First-principles data

Formula; Symmetry; System; experiment; Functional; Remark; Result
MoSiC2; P-4m2; -; -; LDA; -; electronic DOS in a window of about ±0.4 eV centered on the Fermi energy 0.656 states/eV per atom
Te₄O₉; R3̄, No. 148; -; -; DSH; -; "calculated maximum gap around the Fermi energy 4.196 eV; calculated electronic gap between occupied and empty levels 4.196 eV"
Nb₂Hf₂CN₃; P4/mmm, No. 123; neutral C monovacancy, 32-atom cell, chemical potentials of the pure elements; -; MACE-MPA-0 (machine-learned potential); -; formation enthalpy 1.0 eV
In₄AsNSb₂; Pm, No. 6; -; -; r2SCAN; -; "speed of sound (shear waves, polycrystal) 2.008 km s⁻¹; elastic Debye temperature θD 221.2 K"
Zn₆TiZr₅; Cmmm, No. 65; -; -; PBEsol; without LO-TO splitting; highest optical phonon frequency at Γ 246 cm^-1
Cu₂HfSi₂; I4/mmm, No. 139; Si-site Zn, 1-in-10 replacement; -; r²SCAN+SOC; -; substitution energy E_sub -0.1 eV
Y2Ni2Ga; Immm; -; -; r2SCAN; -; electronic DOS in a window of about ±0.2 eV centered on the Fermi energy 0.628 states/eV per atom
Y3RhNi; P21/m; -; -; PET-OMat-S (machine-learned potential); -; "Voigt–Reuss–Hill shear modulus 18.92 GPa; Young's modulus (Voigt–Reuss–Hill average) 52.03 GPa; isotropic Poisson ratio (VRH) 0.375; longitudinal wave velocity of the polycrystalline aggregate 3.916 km s⁻¹; speed of sound (shear waves, polycrystal) 1.752 km s⁻¹; elastic Debye temperature θD 206.7 K"
HgP₂; P3̄m1, No. 164; neutral P monovacancy, cell size N_atoms = 27; -; HSE06+D3(BJ); -; electronic DOS in a window of about ±0.4 eV centered on the Fermi energy 0.149 states/eV per atom
In₂Pt₃; P6₃/mmc, No. 194; Pt-site Cu, 1-in-24 replacement; -; r2SCAN; -; "a-axis lattice constant 5.607 angstrom; c-axis lattice parameter 13.81 angstrom; average distance from the dopant site to its 11 nearest neighbors 2.812 angstrom; ΔV_atom/V_atom -0.411 %"
B₂NP; Pmc2₁, No. 26; (110) face, slab thickness = 5.0 Å; -; HSE12; -; calculated direct band gap 3.554 eV
TiW2Al5; P4/mmm; neutral Ti vacancy, 32-atom cell, from the pure elements; -; r²SCAN+SOC; -; formation enthalpy 1.5 eV
Ga₃Pd; -; (100) thin film, approx. thickness 8 Å, Cd instead of the outermost Ga; -; PBEsol; -; "mean distance to the closest neighbouring atom 2.575 angstrom; z_max − z_min of the atomic positions 7.283 angstrom; distance from a substituted site to the nearest host atom in the film 2.721 angstrom"
SnGe9Si6; R3m; neutral Sn-on-Si antisite (site 5 of 6), 48-atom cell; -; r2SCAN; -; "calculated maximum gap around the Fermi energy 0.435 eV; calculated electronic gap between occupied and empty levels 0.435 eV"
wurtzite-stannite ZnAg₂GeS₄; -; Zn-site Hg, 1-in-4 replacement; undoped ZnAg2GeS4 (phase not stated): band gap 2.5 eV (powder); HSE06; -; "calculated maximum gap around the Fermi energy 1.761 eV; calculated electronic gap between occupied and empty levels 1.761 eV"
Y4RhAl; F-43m; Au substituting for Rh, 1 in 4; -; PBEsol; -; substitution energy E_sub 0.2 eV
GaAl₅Pd₃Ru₃; Cmm2, No. 35; -; -; r2SCAN; -; calculated bandgap energy 0.0 eV
Sc₄Sb₃AsO₁₂; R3m, No. 160; -; -; HSE12s; -; calculated bandgap energy 4.9 eV
Al₂In₂P₃As; P3m1, No. 156; -; -; PBEsol; -; calculated bandgap energy 1.3 eV
SnCu₂BeTe₄; I4̄, No. 82; Cu-site Ag (site 1 of 2), 1-in-8 replacement; -; HSE06; -; calculated electronic gap between occupied and empty levels 0.901 eV
InAlAsSb; Pmn21; (100) surface, 10.8 Å film; -; HSE12; -; calculated bandgap energy 1.9 eV
YInO3; Pnma; (001) surface, 8.2 Å film; -; MACE-MPA-0 (machine-learned potential); -; surface formation energy 1.2 J/m2
Ba4N2F; R-3m; C substituting for N, 1 in 8; -; SevenNet-0 (machine-learned potential); -; substitution energy E_sub 3.1 eV
Ni₂ZrHfGe₄; P4mm, No. 99; Ni-site Pt, 1-in-8 replacement; -; HSE06; -; electronic DOS in a window of about ±0.4 eV centered on the Fermi energy 0.431 states/eV per atom
trirutile-type Bi₂MgO₆; -; O-site S (site 1 of 2), 1-in-24 replacement; undoped Bi2MgO6 (trirutile, P42/mnm): band gap 1.66 eV (powder, UV-Vis diffuse reflectance); sX-LDA; -; "calculated maximum gap around the Fermi energy 0.257 eV; calculated electronic gap between occupied and empty levels 0.203 eV"
Rh₄Sc₄Y₅; I4/m, No. 87; (101) face, slab thickness = 11.8 Å; -; HISS; -; vacuum work function 3.1 eV
HfZr6N7; I4/mmm; -; -; optB88-vdW; doubtful: it includes the strain energy of another functional's geometry; E_form -2.0 eV per atom
AlV₄MgC₂; P6̄m2, No. 187; (112̄0) face, slab thickness = 5.8 Å; -; r²SCAN+D3(BJ); -; vacuum work function 3.6 eV
GaPtCoMn; -; (110) thin film, thickness: approx. 8 Å; -; PBEsol; -; magnetic moment 1.2 μ_B/atom
VZr₂Se₆; R3̄, No. 148; -; -; BEEF-vdW; doubtful: it includes the strain energy of another functional's geometry; E_form -1.1 eV per atom
MoV₉; C2/m, No. 12; (100) face, slab thickness = 12.2 Å; -; r2SCAN; -; vacuum work function 3.9 eV
Rh₂BaB₂; I4/mmm, No. 139; (101) face, slab thickness = 11.0 Å; -; HISS+SOC; -; electronic DOS in a window of about ±0.2 eV centered on the Fermi energy 0.343 states/eV per atom